PBE0@PBE predicts that HfSnSi$_{2}$O$_{8}$ (space group I$\bar{4}$m2) (-1.5% biaxial strain parallel to (001)) has a theoretical lowest direct bandgap of 5.734 eV.

DFT-HSE06 gives HfZrCl$_{8}$ (space group P2) (pressurized to 2 GPa) a theoretical lowest direct bandgap of 4.664 eV.

DFT-PBE predicts that Ge$_{3}$Si$_{3}$N$_{8}$ (space group P$\bar{6}$) (+0.8% biaxial strain parallel to (11$\bar{2}$0)) has a theoretical lowest direct bandgap of 2.821 eV.

HSE06@PBE predicts that Cd$_{3}$ZnS$_{4}$ (space group Cm) (+1.2% [100] uniaxial strain) has a theoretical lowest direct bandgap of 2.179 eV.

SCAN predicts that SrPbTi2O6 (space group P4/mmm) (on the lattice of SrCaTi2O6) has a theoretical lowest direct bandgap of 2.587 eV.

DFT-r2SCAN gives a sheet of InTe a theoretical lowest direct bandgap of 1.926 eV.

DFT-r2SCAN predicts that GeSi$_{7}$C$_{8}$ (space group P3m1) has a theoretical lowest direct bandgap of 3.765 eV.

HSE06@PBE gives CdZn3O4 (space group Cm) (at 12 GPa) a theoretical lowest direct bandgap of 2.013 eV. Measurements on CdZn3O4 (alloy, P63mc) find a band gap of 2.46 eV (film, near-band-edge luminescence).

DFT-r2SCAN gives Li2Cu2NCl (space group Immm) (+1.5% biaxial strain in the (010) plane) a theoretical lowest direct bandgap of 2.005 eV.

PBE0@PBE predicts that Ga2AlP3 (space group Cm) has a theoretical lowest direct bandgap of 2.979 eV.

revPBE predicts that Mg$_{5}$Zn$_{3}$Se$_{6}$Te$_{2}$ (space group P1) (P1 configuration, 54% heteroatomic pairs) has a theoretical lowest direct bandgap of 1.576 eV.

DFT-PBE predicts that Pb$_{6}$S$_{3}$SeTe$_{2}$ (space group P2/m) has a theoretical lowest direct bandgap of 0.274 eV.

DFT-PBE predicts that Cs$_{2}$PbF$_{6}$ (space group Fm$\bar{3}$m) (pressurized to 2 GPa) has a theoretical lowest direct bandgap of 3.925 eV.

DFT-PBEsol predicts that CdSeO$_{3}$ (space group Pnma) (+2.4% biaxial strain parallel to (010)) has a theoretical lowest direct bandgap of 3.357 eV.

PBE+D3(BJ) predicts that Sn2S3Se (space group P3m1) (-1% biaxial strain in the (0001) plane) has a theoretical lowest direct bandgap of 1.265 eV.

HSE06+D3(BJ) gives Zn$_{3}$InAlO$_{6}$ (space group R3m) (uniaxial strain ∥ [0001]: +2%, transverse dimensions constant) a theoretical lowest direct bandgap of 2.966 eV.

vdW-DF-C09 predicts that GeSi$_{2}$N$_{4}$ (space group P2$_{1}$/m) has a theoretical lowest direct bandgap of 3.827 eV.

DFT-HSE06 gives CrSi2 (space group P6422) a theoretical lowest direct bandgap of 1.592 eV. In the lab, it shows a smallest direct gap of 0.67 eV (optical absorption).

r2SCAN+D3(BJ) gives AlAs (-1.5% [111] uniaxial strain) a theoretical lowest direct bandgap of 2.572 eV. In experiments on unstrained AlAs (F-43m), the smallest direct gap is 3.02 eV (298 K, at zone centre).

HSE06@PBE predicts that SnGe2O6 (space group C222) (on the lattice of SnSi2O6) has a theoretical lowest direct bandgap of 4.814 eV.

optB88-vdW gives Ga$_{3}$AlO$_{6}$ (space group Cm) (-1.6% biaxial strain parallel to (001)) a theoretical lowest direct bandgap of 3.102 eV. In experiments on Al0.5Ga1.5O3 (alloy, monoclinic beta, C2/m), the band gap is 5.15 eV (film, XPS energy loss onset).

GLLB-SC gives α-quartz SiO$_{2}$ (space group P3$_{2}$21) a theoretical lowest direct bandgap of 10.03 eV. In experiments on SiO2 (P42/mnm), the optical gap is 8.75 eV (single crystal, 290 K, optical absorption threshold).

HSE03 gives ZnAl$_{2}$O$_{4}$ (space group Fd$\bar{3}$m) (at the lattice parameters of ZnGa$_{2}$O$_{4}$) a theoretical lowest direct bandgap of 4.943 eV.

vdW-DF-cx gives ZrO$_{2}$ (space group P4$_{2}$/nmc) (-1% biaxial strain parallel to (001)) a theoretical lowest direct bandgap of 4.072 eV. In the lab, ZrO2 (tetragonal, P42/nmc) shows a smallest direct gap of 5.87 eV (film, nanostructure, 5 nm layers in Al2O3 nanolaminate, Al2O3 absorption subtracted, optical transmission and reflection).

DFT (LDA) predicts that Ga$_{8}$P$_{5}$As$_{3}$ (space group Pm) (biaxially strained by +1.5% in the (100) plane, cell otherwise fixed) has a theoretical lowest direct bandgap of 0.553 eV.

GW (G0W0@PBE) gives HfTiO4 (space group P63) a theoretical lowest direct bandgap of 6.333 eV.

DFT-PBEsol gives LuYAl2O6 (space group P4/mmm) (at 1.5 GPa) a theoretical lowest direct bandgap of 3.562 eV.

GW (G0W0@PBE) gives AlGaO3 (space group R3c) a theoretical lowest direct bandgap of 6.245 eV. Experiment gives AlGaO3 (alloy, R-3c) a band gap of 6.45 eV (film, XPS energy-loss onset).

DFT (LDA) predicts that HfWO$_{5}$ (space group I4mm) (pressurized to 4 GPa) has a theoretical lowest direct bandgap of 1.551 eV.

GW (G0W0@LDA) gives ScNbO$_{4}$ (space group Cmmm) a theoretical lowest direct bandgap of 3.621 eV. In experiments on ScNbO4 (monoclinic wolframite-type, P2/c), the band gap is 4.8 eV (powder, UV-vis diffuse reflectance).

DFT-PBE gives BaPb2Zr3O9 (space group Amm2) (+3% uniaxial strain along [100], other dimensions held) a theoretical lowest direct bandgap of 3.318 eV.

PBE0@PBE gives MgCdZn2Se4 (space group Pm) a theoretical lowest direct bandgap of 2.982 eV.